sudburyite (palladium monoantimonide) (P6_3/mmc, No. 194)
functional: r2SCAN+rVV10
formation energy: -0.4 eV/atom

MgHfO3 (R3c)
functional: a hybrid's calculation of manganese's light (HSE06 ΔSCF on r2SCAN+U's structure, scaled to measurement)
energy of Mn²⁺'s emission: 1.76 eV

Zn4SeS3 (P-43m), P on S's site
functional: r2SCAN+rVV10, against HSE06's band edges
defect's donor level, below the conduction-band bottom: 2.98 eV
dopant acceptor level above the valence-band top: 0.88 eV
defect's deepest level, from the nearer band edge: 0.88 eV

CNi2PW3 (Fd-3m, No. 227)
functional: r2SCAN
formation energy: -0.2 eV/atom

Al2GaN3 (P3m1, No. 156)
functional: a fit to the RPA's screening (on r2SCAN's bands)
inverse range of the screening: 1.40 Å⁻¹

(310)-oriented N4Sc4Ti surface (I4/m, No. 87)
functional: r2SCAN
work function: 2.4 eV

Al2As4Ca3 (Pnnm, No. 58)
functional: r2SCAN+rVV10
volume: 24 Å³/atom

ordered BeTe0.5Se0.5 (Pca2_1, No. 29)
functional: r2SCAN+rVV10
calculated band gap: 2.9 eV